First-principles data

[HSE06] monoclinic Mg2NiN2 (#12), +3% biaxial strain parallel to (001), zero out-of-plane strain: energy relative to the unstrained cell = 18.37 meV/atom, mean in-plane stress, positive in tension = 7.495 GPa
[rev-vdW-DF2] Ba2SrCaBi2Br2 (R3m): mean electron effective mass = 0.19 m_e
[BLYP] orthorhombic MgNi2Sb (#71): volume = 15.6 Å³/atom; vs experiment: MgNi2Sb (Fm-3m): volume = 13.84 Å³/atom (diffraction)
[r²SCAN] orthorhombic Ti2GeSi (#38): electron-phonon coupling constant λ = 0.173, electrons' mean free path at 300 K = 11.67 nm
[rVV10] trigonal Ba3Ga3Ge2SbO14 (#150): calculated smallest direct gap = 3.199 eV
[optPBE-vdW] Rb2LiZrOF5 (I4mm): volume = 15.8 Å³/atom
[PBEsol] In2Al5Sb7 (I-4m2) (remark: doubtful): static dielectric constant = 14.9
[rVV10] trigonal HfZr3SSe7 (#156): formation energy = -1.35 eV/atom